{"formula": "Cu2HgGeSe3Te", "sg": "Cm", "xc": "PET-MAD-S 1.6 (machine-learned potential)", "average volume per atom [A^3/atom]": 24.6}
{"formula": "Zr2PdAg3Al2", "sg": "P3m1", "xc": "HSE06", "average volume per atom [A^3/atom]": 18.2}
{"formula": "C18H4F4N4S4", "sg": "P-1", "case": "at 1 GPa", "xc": "rVV10", "average volume per atom [A^3/atom]": 11.3, "experiment": "C18H4F4N4S4 (P-1) at ambient pressure: volume 12.15 Å³/atom (93 K, diffraction)"}
{"formula": "ordered Sn0.25Ge0.5Si0.25O2", "sg": "Cmmm, No. 65", "xc": "PBEsol", "average volume per atom [A^3/atom]": 9.7}
{"formula": "rhombohedral graphite (C)", "sg": "R-3m", "case": "+1% uniaxial strain along [0001]", "xc": "rev-vdW-DF2", "average volume per atom [A^3/atom]": 8.8, "experiment": "unstrained C (R-3m): volume 8.74 Å³/atom (diffraction)"}
{"formula": "La3Rh2CdGa2", "sg": "Amm2, No. 38", "xc": "LDA", "average volume per atom [A^3/atom]": 22.3}
{"formula": "KMnOSe", "sg": "P4/nmm, No. 129", "xc": "PBEsol", "remark": "not the ground state", "average volume per atom [A^3/atom]": 21.0}
{"formula": "MgB4", "sg": "Pnma", "case": "+2.4% biaxial strain in the (100) plane", "xc": "HSE06", "average volume per atom [A^3/atom]": 9.1, "experiment": "unstrained MgB4 (Pnma): volume 9.04 Å³/atom (diffraction)"}
{"formula": "ordered In0.75Al0.25P0.5Sb0.5", "sg": "Cmm2, No. 35", "xc": "PBEsol", "average volume per atom [A^3/atom]": 28.3}
{"formula": "Ga2B2P3Sb", "sg": "R3m", "case": "+4.5% biaxial strain in the (0001) plane", "xc": "PBEsol", "average volume per atom [A^3/atom]": 18.7}
{"formula": "Os4Pd5", "sg": "I4/mmm, No. 139", "xc": "HSE06", "average volume per atom [A^3/atom]": 14.4}
{"formula": "BaMgCu", "sg": "P4/nmm, No. 129", "case": "under biaxial strain of -1% in the (001) plane", "xc": "PBEsol", "average volume per atom [A^3/atom]": 28.2}
{"formula": "Al3BN4", "sg": "Imm2, No. 44", "xc": "PET-OMat-S (machine-learned potential)", "average volume per atom [A^3/atom]": 9.6}
{"formula": "Ni8PdAu3", "sg": "P-6m2, No. 187", "xc": "PBEsol", "average volume per atom [A^3/atom]": 12.7}
{"formula": "D022 NbAl3", "xc": "PBEsol", "average volume per atom [A^3/atom]": 15.7}
{"formula": "ordered ZnSiP0.5SbAs0.5", "sg": "C2, No. 5", "case": "under biaxial strain of +1.5% in the (001) plane", "xc": "r2SCAN", "average volume per atom [A^3/atom]": 24.1}
{"formula": "MgLaLuO4", "sg": "Aem2, No. 39", "xc": "r2SCAN", "average volume per atom [A^3/atom]": 12.8}
{"formula": "KFe2S2", "sg": "I4/mmm, No. 139", "xc": "HSE06", "average volume per atom [A^3/atom]": 16.7}
{"formula": "LaCuS3", "sg": "R-3c, No. 167", "xc": "LDA", "average volume per atom [A^3/atom]": 18.4}
{"formula": "ordered Cs0.5Rb0.25K0.25CdSb", "sg": "C2/m, No. 12", "case": "external pressure of 4 GPa", "xc": "r2SCAN", "average volume per atom [A^3/atom]": 33.0}
{"formula": "Ga3AlNP3", "sg": "Pmm2, No. 25", "xc": "PET-OMat-S (machine-learned potential)", "average volume per atom [A^3/atom]": 18.0}
{"formula": "In3As2Sb", "sg": "P31m, No. 157", "xc": "PET-OMAD-S (machine-learned potential)", "average volume per atom [A^3/atom]": 30.3}
{"formula": "ordered Cd0.8Hg0.2Te0.4Se0.6", "sg": "Cm, No. 8", "case": "under biaxial strain of +3% in the (100) plane", "xc": "PBEsol", "average volume per atom [A^3/atom]": 31.7}
{"formula": "Li2YbLuF8", "sg": "I-4, No. 82", "xc": "PBEsol", "average volume per atom [A^3/atom]": 11.4}
{"formula": "Ba2Sc2O5", "sg": "P4/mmm, No. 123", "xc": "r2SCAN", "average volume per atom [A^3/atom]": 15.8}
{"formula": "KRuO3", "sg": "R-3, No. 148", "case": "under biaxial strain of +1.5% in the (0001) plane", "xc": "PBEsol", "average volume per atom [A^3/atom]": 14.6}
{"formula": "Lu4Co2NiZn", "sg": "R-3m, No. 166", "xc": "PBEsol", "average volume per atom [A^3/atom]": 17.4}
{"formula": "PbSiN2", "sg": "I-42d, No. 122", "xc": "WC", "average volume per atom [A^3/atom]": 13.5}
{"formula": "SeS", "sg": "P1", "xc": "r²SCAN+D3(BJ)", "remark": "doubtful: it relaxed to a cell whose proportions differ from the given one's by over 8%", "average volume per atom [A^3/atom]": 25.9}
{"formula": "Ga3PAs2", "sg": "I-4m2, No. 119", "xc": "LDA", "average volume per atom [A^3/atom]": 21.3}
{"formula": "HP-Bi2O3", "xc": "PBEsol", "average volume per atom [A^3/atom]": 15.3, "experiment": "Bi2O3 (P-421c): volume 16.88 Å³/atom (diffraction)"}
{"formula": "Fe7Co3PdNi3", "sg": "P4mm, No. 99", "xc": "SevenNet-0 (machine-learned potential)", "average volume per atom [A^3/atom]": 11.6}